Calculated properties

DFT-LDA run on GaAlSb2 [R3m], (11-20) surface, 4.3 Å film finished: conduction band minimum below the vacuum level = 4.0 eV
PET-OMat-S (machine-learned potential) run on InAlAsSb [Pmm2, No. 25] finished: volume per atom = 30 A^3/atom
MACE-MPA-0 (machine-learned potential) run on Si2CGe(11-20) surface [R3m, No. 160], 6.7 Å thick film finished: specific surface energy = 0.7 J/m^2
rev-vdW-DF2 run on monoclinic tungsten trioxide [P2_1/c, No. 14], neutral vacant O site (Va_{O}) (site 6 of 6), W-rich environment, 32 atoms per supercell (remark: doubtful: it includes the strain energy of another functional's geometry) finished: formation energy = 1.6 eV
DFT (PBEsol) run on Al3PAsSb [P3m1], Se substituting for P, 1 in 4 (remark: doubtful) finished: total magnetic moment per cell = 0.121 μ_B, maximum local spin moment = 0.004 μ_B
DFT (PBEsol) run on B20 nickel monosilicide [P2_13, No. 198], neutral vacant Si site (Va_{Si}), 32-site supercell finished: density of states within about 0.4 eV of the Fermi energy = 0.337 states/eV per atom
r2SCAN meta-GGA run on rock-salt TiC [Fm-3m], Mn substituting for Ti, 1 in 16 finished: ΔE_sub = 2.6 eV
rev-vdW-DF2 run on HfZrSe2Te2 [P2/m, No. 10], ultrathin sheet, 2-layer stack finished: density of states within about 0.2 eV of the Fermi energy = 0.122 states/eV per atom
r2SCAN meta-GGA run on Mn3Sn [P63/mmc], (0001) surface, 4.3 Å film finished: magnetic moment = 2.9 Bohr magnetons per atom
HSE06@PBE run on CuPt-ordered GaAlAs2(11-20) surface, 16.0 Å thick film finished: calculated energy gap = 1.5 eV
r2SCAN meta-GGA run on cryolite-type Na3ScCl6(010) surface, 10.8 Å thick film (remark: doubtful: it includes the strain energy of another functional's geometry) finished: specific surface energy = 0.3 J/m^2
DFT (PBEsol) run on Pd2PtCo3O6 [C2/m] (remark: doubtful: it includes the strain energy of another functional's geometry) finished: E_form = -0.9 eV per atom
HSE06@PBE run on Sn3S2Se4 [Cm, No. 8], ultrathin sheet, 1 ML finished: calculated smallest direct gap = 1.485 eV
r²SCAN+SOC run on HfTa2Nb2C5 [Cm, No. 8], B incorporated on the C sublattice (B_{C}) (next to 3 Nb and 3 Ta), 1 of 15 replaced (remark: doubtful: it includes the strain energy of another functional's geometry) finished: ΔE_sub = 0.1 eV
DFT (PBEsol) run on AgInBi(100) surface [Imm2, No. 44], 4.8 Å thick film finished: work function φ = 4.0 eV
SevenNet-0 (machine-learned potential) run on Ni2CuSn [Ama2, No. 40] finished: volume per atom = 13 A^3/atom [expt.: Ni2CuSn (Fm-3m): volume 13.05 Å³/atom (diffraction)]
MACE-MPA-0 (machine-learned potential) run on CuGaSSe [I2_12_12_1, No. 24], neutral Se self-interstitial (Se_{i}), 32-atom cell, μi = μi(pure element) finished: formation energy = 2.4 eV
PET-OMAD-S (machine-learned potential) run on SnSi4C3Ge2 [P3m1] finished: elastic constant C44 = 58.80 GPa
PBE+rVV10L run on BiSb3Se2Te4 [Pm], sheet, 1 layer finished: conduction band minimum below the vacuum level = 4.3 eV
DFT (PBEsol) run on AlN [F-43m], (110) surface, 9.3 Å film (remark: doubtful: it includes the strain energy of another functional's geometry) finished: specific surface energy = 2.5 J/m^2
DFT (PBEsol) run on Ti3Ta2Si3 [Ama2, No. 40], Al incorporated on the Si sublattice (Al_{Si}) (site 3 of 3), 1 of 12 replaced finished: ΔE_sub = 1.3 eV
SCAN run on Hf2ZrTiO8 [P-42m] (remark: doubtful: it includes the strain energy of another functional's geometry) finished: mixing enthalpy with respect to Pban HfZrO4 and Pban HfTiO4 = -9.024 meV/atom
DFT (PBE) run on ScInGaN3 [P3m1, No. 156], neutral Ga self-interstitial (Ga_{i}), 24-site supercell finished: maximum change in position of a host atom = 0.443 Å
PW91 run on WRh3 [P63/mmc], neutral N interstitial, under +1% of biaxial strain in the (0001) plane, 24-atom cell finished: density of states within about 0.4 eV of the Fermi energy = 0.772 states/eV per atom